DFT results

PBEsol predicts that orthorhombic BaF$_2$ has an enthalpy of formation of -3.88 eV/atom. As measured, BaF2 (Fm-3m) has a formation enthalpy of -1207.1 kJ/mol (298 K).
MACE-MPA-0 (machine-learned potential) predicts that In$_4$PAs$_2$Sb in No. 25 has an enthalpy of formation of -0.20 eV/atom.
PBE+D3(BJ) predicts that AlBP$_2$ in No. 26 (remark: doubtful: it includes the strain energy of another functional's geometry) has an enthalpy of formation of -0.31 eV/atom.
r²SCAN predicts that Si$_2$N$_2$O in No. 36 has an enthalpy of formation of -1.83 eV/atom. Measurements on it find a formation enthalpy of -887.5 kJ/mol, or -1.84 eV/atom (sinoite, 298.15 K).
MACE-MPA-0 (machine-learned potential) predicts that Mn2FeCo2Ni7 in Pm has an enthalpy of formation of -0.07 eV/atom.
r2SCAN+rVV10 predicts that monoclinic KO3Cl in P21/m (remark: doubtful: it includes the strain energy of another functional's geometry) has an enthalpy of formation of -0.89 eV/atom. Experiment gives it a formation enthalpy of -397.7 kJ/mol, or -0.8244 eV/atom (298.15 K, National Bureau of Standards evaluation of thermochemical measurements).
PET-MAD-S 1.6 (machine-learned potential) predicts that Ge$_3$Sn$_3$N$_8$ in No. 174 has an enthalpy of formation of 0.05 eV/atom.
LDA predicts that C54-TiSi$_2$ has an enthalpy of formation of -0.62 eV/atom. When it is measured, the formation enthalpy is -160 kJ/mol (mass spectrometry).
PBEsol predicts that SrIrO$_3$ in No. 63 (remark: doubtful: it includes the strain energy of another functional's geometry) has an enthalpy of formation of -1.74 eV/atom.
SevenNet-0 (machine-learned potential) gives HgSnCO in No. 160 an enthalpy of formation of 0.19 eV/atom.
PBE+D3(BJ) gives a 2D slab of rhombohedral ZnIn$_2$S$_4$ (layer count 1) an enthalpy of formation of -0.59 eV/atom.
LDA predicts that MnCoB4 in Pmm2 (remark: doubtful: it includes the strain energy of another functional's geometry) has an enthalpy of formation of -0.31 eV/atom.
r²SCAN gives ThSbTe in P4/nmm an enthalpy of formation of -1.22 eV/atom.
PBEsol gives Sc3Al2N5 in I4/mmm an enthalpy of formation of -1.67 eV/atom.
LDA predicts that FeTeSe in Pmn21 has an enthalpy of formation of -0.26 eV/atom.
PET-OMat-S (machine-learned potential) gives HfW2ZrSi4 in Pm an enthalpy of formation of -0.39 eV/atom.